Computed values

compound, symmetry, case, theory, remark, result, experiment
Ni14CoMn, Amm2, -, r²SCAN+rVV10, -, net spin moment 1.0 Bohr magnetons per atom, -
FeYB, P4/nmm, under 8 GPa pressure, r²SCAN+SOC, -, net spin moment 0.2 Bohr magnetons per atom, -
SeO3, P-421c, under 6 GPa pressure, r²SCAN+D3(BJ), doubtful, harmonic average of the effective mass of holes over crystal directions 4.744 m0, -
Ag2RhSrF8, I-4m2, under 4 GPa pressure, DFT (PBEsol), -, computed band gap 0.0 eV, -
Ni2In-type FeMnGe, -, -, rSCAN, -, net spin moment 1.9 Bohr magnetons per atom, -
LaGe3, P63/mmc, -, PET-OMat-S (machine-learned potential), -, Hill shear modulus 27.67 GPa; VRH-averaged elastic modulus E 71.26 GPa; elastic stiffness coefficient c11 117.0 GPa; elastic stiffness coefficient c12 34.34 GPa; elastic stiffness coefficient c13 32.25 GPa; elastic stiffness coefficient c33 80.31 GPa, -
beta-V2Mn2O7, C2/m, under biaxial strain of -2.4% in the (001) plane, PBEsol+U, without LO-TO splitting, ω_max(Γ) 814 1/cm, -
Hf3ZrPd4Ge4, Pm, +0.5% biaxial strain in the (001) plane, PBE0, -, average volume per atom 17 Å^3/atom, -
FePd5, Cmmm, -, DFT (PBEsol), -, net spin moment 0.8 Bohr magnetons per atom, -
Pb2SeTe, -, sheet, r2SCAN meta-GGA, -, harmonic average of the effective mass of holes over crystal directions 0.141 m0, -
BaSBr, C2/m, -, r2SCAN meta-GGA, -, average volume per atom 34 Å^3/atom, -
GaAg5Mn2, P2/m, -, MS0, -, net spin moment 0.0 Bohr magnetons per atom, -
Pt2Co2GeSi3, Pm, -, r2SCAN meta-GGA, -, avg. NN distance at the Co site (10 neighbors) 2.529 Å, -
ZrCo3Al2, P4/mmm, -, MACE-MPA-0 (machine-learned potential), -, E_form -0.4 eV/atom, -
InWSr2O6, Fm-3m, -, DFT (PBEsol), -, Hill shear modulus 61.97 GPa; VRH-averaged elastic modulus E 165.2 GPa; elastic stiffness coefficient c11 291.1 GPa; elastic stiffness coefficient c12 101.1 GPa; elastic stiffness coefficient c44 46.25 GPa; νH 0.333, -
Mg2Be2ZnTe5, R3m, at 2 GPa, MACE-MPA-0 (machine-learned potential), -, average volume per atom 22 Å^3/atom, -
SrAsP2, P-1, at the lattice parameters of BaAsP2, DFT (PBEsol), -, elastic-constant Debye temperature TD 255.5 K, -
Pd8Mn, I4/mmm, under biaxial strain of -1% in the (110) plane, r2SCAN meta-GGA, -, net spin moment 0.8 Bohr magnetons per atom, -
C7H8N4Te, P21, at 3 GPa, SCAN, -, harmonic average of the effective mass of holes over crystal directions 1.727 m0, -
Sc3P2Bi, P63/mmc, -, HSE06 hybrid DFT, -, computed band gap 0.0 eV, -
BiSnCaBaO6, F-43m, under 6 GPa pressure, DFT-LDA, -, average volume per atom 14 Å^3/atom, -
Y2S2Se, C2, -, HSE06 hybrid DFT, -, relative energy vs. Immm ordering 18.78 meV atom⁻¹, -
Cd3SbCl3, Pm, -, vdW-DF3-opt2, -, E_form -0.7 eV/atom, -
GaAlCr5Mo, Pmm2, +2.4% biaxial (001) strain at constant perpendicular cell length, PET-MAD-S 1.6 (machine-learned potential), -, E_strained − E_unstrained 20.29 meV atom⁻¹; avg. in-plane stress (+ = tension) 10.33 GPa, -
TiMo2Se6, C2/m, -, rev-vdW-DF2, -, average volume per atom 21 Å^3/atom, -
Sn3CdS3Se, R3m, -, r2SCAN meta-GGA, -, E_form -0.5 eV/atom, -
Pb2Cd3Se4Te, R3m, -, DFT (PBEsol), without LO-TO splitting, ω_max(Γ) 184 1/cm, -
ZrHf3Se3Te5, P3m1, under 3 GPa pressure, DFT-LDA, -, density of states N(E) averaged over approximately EF ± 0.4 eV 0.270 states/eV per atom, -
In2AgNi2Cu3, R3m, -, optB88-vdW, -, density of states N(E) averaged over approximately EF ± 0.2 eV 0.425 states/eV per atom, -
K2TlPO4, Imm2, -, SCAN, -, average volume per atom 17 Å^3/atom, -
C6H18N8O6S2, P-1, under biaxial strain of -2.4% in the (001) plane, r²SCAN+D3(BJ), -, average volume per atom 9 Å^3/atom, "unstrained C6H18N8O6S2 (P-1): volume 9.19 Å³/atom (100 K, diffraction)"
B8 MgTe, -, -, LDA (VWN), -, me* 0.28 m0, -